Simulation summary

Calculations on Al3ZnLa4 in Amm2 with r²SCAN yield a total magnetic moment per atom of 0.00 μB/atom.
Calculations on Li5Mg3N4 in P-43m with r²SCAN yield a total magnetic moment per atom of 0.08 μB/atom.
With r²SCAN, we obtain for AlYF6 in Imma a total magnetic moment per atom of 0.00 μB/atom.
With r²SCAN, we obtain for CrNaTe2 in Fd-3m a total magnetic moment per atom of 0.75 μB/atom. Experimentally, CrNaTe2 (P-3m1) has a saturation moment per atom of 0.65 μB (single crystal, in a saturating field, 2 K, SQUID magnetometry).
With GGA-PBE, we obtain for rock-salt TiN in Fm-3m a total magnetic moment per atom of 0.00 μB/atom.
With GGA-PBE, we obtain for Sn3Pt5Mg5Sc2 in C2 a total magnetic moment per atom of 0.00 μB/atom.
Calculations on SnMgK in P4/nmm with GGA-PBE yield a total magnetic moment per atom of 0.00 μB/atom.
Calculations on FeTl2Cl5 in Cmcm with r2SCAN+U+rVV10 yield a total magnetic moment per atom of 0.00 μB/atom.
Calculations on Pd3KO6 in Cmcm with GGA-PBEsol (remark: the magnetic order is undecided) yield a total magnetic moment per atom of 0.00 μB/atom.
Calculations on MgMnCu4H in F-43m with r²SCAN yield a total magnetic moment per atom of 0.61 μB/atom.
With r²SCAN, we obtain for siderite (FeCO3) a total magnetic moment per atom of 0.00 μB/atom.
Calculations on SiBPO6 in Fdd2 with GGA-PBE yield a total magnetic moment per atom of 0.00 μB/atom.
Calculations on BaSb2 in P21/m with r²SCAN yield a total magnetic moment per atom of 0.00 μB/atom.
Calculations on BaTeO3 in P21/m with HSE06 yield a total magnetic moment per atom of 0.00 μB/atom.
With HSEsol, we obtain for γ-CuBr in F-43m a total magnetic moment per atom of 0.00 μB/atom.
With r²SCAN, we obtain for K2CO3 in P-62m a total magnetic moment per atom of 0.00 μB/atom.